Calculated properties

1. monoclinic Bi2P2Te4I3Br (Cm): rVV10 (remark: doubtful) conduction-band effective mass 0.29 m0
2. trigonal InGaAlP3 (P3m1), (0001) in-plane biaxial strain of +1.5%: PBEsol theoretical band gap 0.97 eV
3. tetragonal Hf5CN4 (I4/m), at 6 GPa: PET-MAD-S 1.6 (machine-learned potential) lowest optical phonon frequency at Γ (imaginary shown as negative) 126.1 cm-1
4. triclinic Au4Se4IBr3 (P1): HLE16 conduction-band effective mass 0.54 m0
5. 15R-zinc sulfide (R3m), (0001) in-plane biaxial strain of -0.8%: AM05+U theoretical band gap 2.71 eV; vs experiment: unstrained ZnS (zincblende, F-43m): band gap 3.66 eV (300 K)
6. cubic NbIrGe (F-43m), lattice parameters set to NbIrSn values: r²SCANh theoretical minimum direct band gap 2.036 eV
7. orthorhombic Ga6P3As2Sb (Pmm2): HSEsol theoretical minimum direct band gap 1.421 eV, directionally averaged hole effective mass (harmonic mean) 0.193 m0
8. tetragonal TiVCu2Ge4 (P4mm): PET-OMAD-S (machine-learned potential) lowest optical phonon frequency at Γ (imaginary shown as negative) 95.93 cm-1
9. rhombohedral KYIn2I6 (R3): r²SCAN (remark: doubtful: two programs disagree under PBEsol) conduction-band effective mass 1.64 m0
10. tetragonal CaCuPtSi2 (I-4m2), (001) in-plane biaxial strain of +1.2%: PBEsol DOS within ~0.2 eV of E_F 0.438 states/eV per atom, strain energy per atom 2.221 meV/atom, direction-averaged in-plane stress σ_ip (positive for tension) 1.821 GPa
11. gamma′-tetranickel nitride, (001) in-plane biaxial strain of -1.2%: MS-B86bl (remark: doubtful: the cells may be in different spin or electronic states, so their differences needn't come from the stated change) total magnetic moment per atom 0.24 μ_B/atom
12. hexagonal Sc2AsSe (P63/mmc): PBEsol volume 19.9 Å³ per atom
13. orthorhombic BeCd4SeTe4 (Imm2): HSE06 calculated density 5.592 g/cm^3, average nearest-neighbor distance 2.693 Å, a-axis lattice constant 4.395 Å, lattice parameter b 4.424 Å, c 32.01 Å, average distance from the Be site to its 4 nearest neighbors 2.481 Å
14. tetragonal Zr3In2Ga (P4/mmm): r²SCAN+SOC DOS within ~0.2 eV of E_F 0.601 states/eV per atom
15. rhombohedral ZnTiF6 (zinc hexafluorotitanate) (R-3): PBEsol+U volume 13.6 Å³ per atom
16. Zr3N2 (R-3m), +2.4% uniaxial strain along [1-100]: r²SCAN a-axis lattice constant 3.320 Å, c 23.52 Å, calculated density 6.793 g/cm^3, average nearest-neighbor distance 2.294 Å, d_min(N–first shell) 2.294 Å, maximum first-shell bond length around nitrogen 2.339 Å
17. cubic Li4Mg3ZnAs4 (P-43m): PBEsol birefringence Δn (n_e − n_o) 0.000
18. rhombohedral MnS2 (manganese disulfide) (R-3m): r²SCAN+rVV10+SOC theoretical band gap 0.17 eV; vs experiment: MnS2 (Pa-3): band gap 2.0 eV (approximate value quoted from Zhou et al.)
19. rhombohedral TeO3 (tellurium trioxide) (R-3c), (0001) in-plane biaxial strain of +2.4%: LDA theoretical band gap 1.57 eV; vs experiment: unstrained TeO3 (VF3-type rhombohedral (phase I, beta-TeO3), R-3c): band gap 3.25 eV (powder)
20. YGa2AlN4 (I-4): GAM conduction-band effective mass 0.26 m0
21. KAg2 (Imma): HSE06 Debye temperature from elastic constants 156.6 K
22. monoclinic YSeO3F (P21/m), -1.5% [100] uniaxial strain: PET-MAD-S 1.6 (machine-learned potential) strain energy per atom 1.900 meV/atom, tension-positive uniaxial stress -2.417 GPa
23. monoclinic Zn5Se3STe (Cm), (001) in-plane biaxial strain of +2%: PBEsol strain energy per atom 4.655 meV/atom, direction-averaged in-plane stress σ_ip (positive for tension) 1.613 GPa
24. tetragonal Hg5S4Se (I4/mmm): BEEF-vdW volume 23.1 Å³ per atom